DFT-r2SCAN predicts that the (111) face of hafnium tantalum oxide Hf3TaO (space group Pm-3m) has a surface formation energy of 2.09 J/m².
DFT-r2SCAN predicts that the (0001) surface of Sr3(AsO4)2 (space group R-3m) has a surface formation energy of 0.69 J/m².
r2SCAN+rVV10 predicts that titanium diphosphide (space group Pnma) has a V/N of 14.1 Å^3/atom.
DFT-r2SCAN gives the palladium boride Pd16B3 (space group C2/c) an incompressibility of 173 GPa.
DFT-r2SCAN predicts that the (111) intermetallic ScZr2Co surface (space group Pnma) (NSP calculation) has an E_vac − E_F of 3.25 eV.
DFT-HSE06 predicts that cubic BaNbO3 has a V/N of 13.6 Å^3/atom. Experimentally, it has a volume of 13.18 Å³/atom (diffraction).
r2SCAN+rVV10 gives the (101) GeLi2PbS4 surface (space group I-42m) an electron affinity χ from a semilocal functional of 2.93 eV and a VBM depth below vacuum (semi-local functional) of 5.53 eV.
r2SCAN+rVV10 gives Bi7PtSb24Se48 (space group P1) an incompressibility of 27 GPa.
DFT-HSE06 predicts that the bismuth palladium telluride BiPd2Te2 (space group P63/mmc) has a computed band-gap energy of 0.00 eV.
r2SCAN+rVV10 gives CaH (space group P4/nmm) a formation enthalpy of -0.50 eV per atom.
DFT-r2SCAN gives the (111) surface of La3Si (space group Pnma) an E_vac − E_F of 2.48 eV.
DFT-r2SCAN predicts that ThFe2Al (space group Pmma) has a formation enthalpy of -0.20 eV per atom.
DFT-r2SCAN gives Ag24Mg7CrF48 (space group P-1) a formation enthalpy of -1.99 eV per atom.
DFT-HSE06 predicts that GaInS2Se (space group Cmc21) has a computed direct band gap of 2.79 eV, a computed E_g (with SOC) of 2.62 eV, a theoretical density of 4.24 g/cc and an energy relative to the most stable decomposition products of 6 meV atom⁻¹.
DFT-r2SCAN predicts that neutral V_{Tb} in intermetallic Tb2Ir2Sn (space group C2/c) (remark: 4f moments left out) has a net moment change per monovacancy (ΔM_vac) of 0.00 μ_B.
DFT-r2SCAN predicts that the (0001) intermetallic CaNi surface (space group R-3m) has an E_vac − E_F of 2.86 eV.
r2SCAN+rVV10 predicts that the (101) intermetallic HfNi3 surface (space group Pmmn) (NSP calculation) has a surface formation energy of 2.72 J/m².
DFT-r2SCAN predicts that PuCo2B2 (space group I4/mmm) has a shear modulus G of 95 GPa and a modulus of elasticity in tension of 233 GPa.
r2SCAN, harmonic predicts that NSi3Ta5 (space group P63/mcm) has a lowest Γ-point optical phonon frequency (r2SCAN, negative if imaginary) of 87 cm⁻¹, a highest q = 0 phonon frequency from the analytic part of the r2SCAN dynamical matrix of 660 cm⁻¹, a lowest wavenumber of the cell-doubling phonons calculated with r2SCAN (negative if imaginary) of 63 cm⁻¹, a max. imag. phonon freq. (r2SCAN, listed as negative, 0 if none) of 0 cm⁻¹, an upper limit of the r2SCAN phonon spectrum of 660 cm⁻¹ and a r²SCAN mean phonon frequency of 252 cm⁻¹.
DFT-r2SCAN predicts that Al2AsSb (space group I-42d) has a net spin moment of 0.00 μB/atom.
DFT-r2SCAN predicts that the (001) Al8BiIn7O32Zn8 surface (space group C2/m) has a surface formation energy of 1.23 J/m².
r2SCAN+U gives the barium vanadium oxide BaV13O18 (space group P1) (remark: the magnetic order is undecided) a largest site-resolved magnetic moment of 1.93 μ_B, a net magnetization of 0.10 T and an E(lowest non-FM order) − E(FM) of -128 meV per magnetic atom.
DFT-r2SCAN predicts that GdZnSn2 (space group P4/nmm) has a formation enthalpy of -0.47 eV per atom.
DFT-r2SCAN gives the (111) distrontium cerate surface (space group Pbam) an IP of 4.25 eV.
DFT-HSE06 predicts that orthorhombic lithium magnesium nitride has a computed direct band gap of 3.48 eV, a theoretical density of 2.44 g/cc and an energy relative to the most stable decomposition products of -67 meV atom⁻¹. In experiments on LiMgN (alloy, Fm-3m), the band gap is 3.3 eV. In experiments on LiMgN (antifluorite type), the density is 2.41 g/cm³.
DD-r2SCANH with spin-orbit coupling gives Sr7ZrSi6O21 (space group R-3) an energy by which the lowest direct gap exceeds the band gap with the DD-r2SCANH functional of 0.00 eV.
DFT-r2SCAN gives the neodymium cobalt germanide Nd2CoGe2 (space group C2/m) a theoretical density of 7.49 g/cc, an energy relative to the most stable decomposition products of 52 meV atom⁻¹ and a total density of states (TDOS) at E_F of 0.53 per eV per atom.
r2SCAN+U gives Mg3NiO4 (space group Pm-3m) (remark: without LO-TO splitting) a highest-frequency Γ mode without LO–TO splitting of 537 cm⁻¹.
DFT-r2SCAN gives the barium cerium oxide BaCe2O4 (space group Pnma) a surface energy γ of the lowest-energy face in its most stable termination of 0.67 J/m² and a work function of the most stable termination of the lowest-energy surface of 2.72 eV.
DFT-r2SCAN predicts that AgAs2O8Sr2 (space group C2/m) has a formation enthalpy of -1.94 eV per atom.
DFT-r2SCAN predicts that intermetallic V6MnGa (space group R-3m) has a theoretical density of 6.87 g/cc, an energy relative to the most stable decomposition products of 65 meV atom⁻¹, a cohesive energy per atom of 4.40 eV per atom and a total density of states (TDOS) at E_F of 0.82 per eV per atom.
DFT-r2SCAN gives the (210) LaIrSi-type AsBaPt surface an E_ad of H using r²SCAN of -0.129 eV, a r²SCAN adsorption energy of CO of -1.14 eV and an E_ads(H) − E_ads(CO) (r²SCAN) of 1.01 eV.